First-principles data

According to hybrid DFT (HSE06), SrZrO3 (Cmcm) (at 7.5 GPa) has a theoretical minimum direct band gap of 5.246 eV.
At the B1WC level, BaYLiTe3 (P21/m) shows a theoretical minimum direct band gap of 1.676 eV.
At the hybrid DFT (HSE06) level, monoclinic Al₃Ga₂P₅ (Cm) shows a theoretical minimum direct band gap of 2.798 eV.
According to DD-RSH-CAM, orthorhombic InS (Pnnm) (uniaxial [100] strain of +1.5%) has a theoretical minimum direct band gap of 2.793 eV. Experiment gives unstrained InS (orthorhombic, Pnnm) a smallest direct gap of 2.58 eV (single crystal, 10 K, optical absorption).
At the HSEsol level, CsRb3Pd2H8 (P-4) (at 1 GPa) shows a theoretical minimum direct band gap of 4.244 eV.
According to hybrid DFT (HSE06), orthorhombic CsScSe₂ (Immm) (at 8 gigapascals) has a theoretical minimum direct band gap of 2.086 eV and a median of the energy distribution of optical transitions of 6.594 eV.
According to HSE12s, trigonal MoSe₈TiW₂ (P3m1) (remark: doubtful: the gap is so narrow that the bands may be crossed or inverted) has a theoretical minimum direct band gap of 1.355 eV.
At the EV93 level, monoclinic In₂O₇Si₂ (P2₁/m) shows a theoretical minimum direct band gap of 3.114 eV.
According to DFT-LDA, trigonal In₂MgO₆Sn (P3̄m1) (remark: doubtful: the gap is so narrow that the bands may be crossed or inverted) has a theoretical minimum direct band gap of 0.144 eV.
According to hybrid DFT (HSE06), Ca4ZnS5 (R-3m) has a theoretical minimum direct band gap of 3.866 eV.
According to hybrid DFT (HSE06), CaAl2S4 (I4/m) has a theoretical minimum direct band gap of 4.613 eV. Experiment gives CaAl2S4 (Fddd) a band gap of 4.83 eV (single crystal, 13 K, optical absorption).
At the RS-DDH level, trigonal C₆FeN₆Sn₂ (P3̄) shows a theoretical minimum direct band gap of 5.398 eV.
At the SCAN level, tetragonal KLaO₆Sn₂ (P4/mmm) (under uniaxial strain of +2.4% in the [100] direction, other dimensions fixed) shows a theoretical minimum direct band gap of 2.482 eV.
According to DFT (PBEsol), monoclinic Cu₂KRb₃Sb₂ (Pm) (uniaxial [100] strain of -1.2%) has a theoretical minimum direct band gap of 1.150 eV.
At the DFT (r2SCAN) level, SrBr2 (P63/mmc) shows a theoretical minimum direct band gap of 3.406 eV.
At the hybrid DFT (HSE06) level, rhombohedral CSn (R3m) shows a theoretical minimum direct band gap of 1.735 eV.
According to hybrid DFT (HSE06), rhombohedral Li₂NaRh₃Te₆ (R3̄) has a theoretical minimum direct band gap of 0.878 eV and a hole conductivity effective mass (directional harmonic mean) of 0.462 mₑ.
At the SCAN level, monoclinic GeO₄Si (P2₁/c) (lattice parameters set to TiGeO₄ values) shows a theoretical minimum direct band gap of 1.736 eV.
At the HSEsol+SOC level, orthorhombic S₃Se₂SnZn₄ (Imm2) shows a theoretical minimum direct band gap of 1.795 eV.
According to PBE0, B5AlN4P2 (R3) has a theoretical minimum direct band gap of 4.275 eV.
At the DFT-LDA level, hexagonal GeSb₄Te₇ shows a theoretical minimum direct band gap of 0.220 eV.
At the hybrid DFT (HSE06) level, rhombohedral CoNiSi₃V (R3m) (uniaxial [11̄00] strain of +0.75%) shows a theoretical minimum direct band gap of 1.337 eV and a median of the energy distribution of optical transitions of 3.037 eV.
At the DFT (r2SCAN) level, hexagonal MoS₂ (P6̄m2) ((0001)-plane biaxial strain: +3%, cell clamped out of plane) shows a theoretical minimum direct band gap of 1.549 eV.
According to hybrid DFT (HSE06), monoclinic HfO₄Ti (Pm) has a theoretical minimum direct band gap of 4.288 eV, a hole conductivity effective mass (directional harmonic mean) of 1.194 mₑ, a VRH shear modulus G of 92.17 GPa, a VRH-averaged elastic modulus E of 244.0 GPa, an isotropic Poisson ratio (VRH) of 0.324 and a longitudinal wave velocity of the polycrystalline aggregate of 6.704 km s⁻¹.
At the DFT (r2SCAN) level, tetragonal As₂GePb (I4̄2d) (remark: doubtful: the gap is so narrow that the bands may be crossed or inverted) shows a theoretical minimum direct band gap of 0.078 eV.
At the hybrid DFT (HSE06) level, rhombohedral AlB₂In₂N₅ (R3m) shows a theoretical minimum direct band gap of 1.772 eV.
According to DFT (r2SCAN), rhombohedral Cd₄Hg₃S₆Se (R3m) (remark: doubtful: the gap is so narrow that the bands may be crossed or inverted) has a theoretical minimum direct band gap of 0.142 eV.
At the GW (G₀W₀@r2SCAN) level, rocksalt ClTl ((110) plane strained biaxially by -2%) shows a theoretical minimum direct band gap of 3.597 eV. When unstrained ClTl (Pm-3m) is measured, the smallest direct gap is 3.42 eV.
According to DFT (r2SCAN), orthorhombic Cl₃IO₈Rb₄ (Imm2) (uniaxial [010] strain of +2%) has a theoretical minimum direct band gap of 1.944 eV.
According to MS1, sillenite-type Bi₁₂O₂₀Ti has a theoretical minimum direct band gap of 3.057 eV.
At the r2SCANh level, orthorhombic AgCl₅Na₄ (Immm) (lattice parameters set to KNa₄Cl₅ values) shows a theoretical minimum direct band gap of 4.290 eV.
According to GW (G₀W₀@PBE), orthorhombic Pt₃Rb₂S₄ (Fmmm) has a theoretical minimum direct band gap of 2.483 eV.